Calculated properties

Formula & Symmetry & System & Method & Result & experiment \\
\hline
NbTi$_{5}$ & No. 38 & - & r2SCAN meta-GGA & ΔE$_{f}$ 0.06 eV atom⁻¹ & - \\
Sc2Rh4Zn2B & I4/mmm & - & PBEsol+DMFT & maximum dynamically screened moment of a d shell in the paramagnetic state 0.031 μB; largest instantaneous d-shell magnetic moment 1.159 μB; quasiparticle mass enhancement 1.048 & - \\
FeMn$_{2}$Ni$_{4}$Pd$_{4}$Pt & No. 1 & - & DFT (PBEsol) & length of lattice vector a 5.257 Å; cell length b 5.272 Å; lattice constant c 6.393 Å; calculated density 11.02 g cm⁻³; mean nearest-neighbour distance 2.555 Å & - \\
Tl3Bi3Te5Se & Cm & - & HSE06 hybrid DFT & CBM effective mass 0.13 m_0 & - \\
Rb2O & R-3m & - & DFT (PBEsol) & Hill shear modulus 2.67 GPa; E$_{VRH}$ 6.71 GPa; C$_{11}$ 24.04 GPa; C$_{12}$ 5.35 GPa; C$_{13}$ 2.86 GPa & - \\
ilmenite-type calcium tin oxide & - & +2.25% shear deformation between [1$\bar{1}$00] and [11$\bar{2}$0] & M08-SO & absorption edge at α = 10 μm⁻¹ 7.831 eV; 589 nm reflectivity 6.752 %; refractive index n (λ = 589 nm) 1.702; optical extinction coefficient at a wavelength of 589 nm 0.000; refractive index n (λ = 193 nm) 1.875; optical extinction coefficient at a wavelength of 193 nm 0.000 & - \\
Nb$_{3}$Pt$_{2}$Ti$_{3}$ & No. 155 & - & revTPSS & ΔE$_{f}$ -0.56 eV atom⁻¹ & - \\
CoFe$_{3}$Pt$_{2}$ & No. 12 & - & EAM (force field) & lowest optical-branch frequency at the BZ center (negative for an imaginary mode) 82.49 1/cm & - \\
wolframite-type magnesium tungsten oxide & - & uniaxially strained by +0.75% along [100] & PBE0@PBE & calculated E$_{g}$ 5.85 eV & unstrained MgWO4 (wolframite, monoclinic, P2/c): band gap 4.06 eV \\
Cd$_{2}$Mg$_{2}$Se$_{3}$Te & No. 6 & - & DFT (PBEsol) & CBM effective mass 0.12 m_0 & - \\
HfZrCoSi2 & I-4m2 & - & r2SCAN meta-GGA & lowest optical-branch frequency at the BZ center (negative for an imaginary mode) 72.62 1/cm & - \\
InO$_{4}$W & No. 65 & - & r2SCAN meta-GGA & volume 12.1 Å³/atom & - \\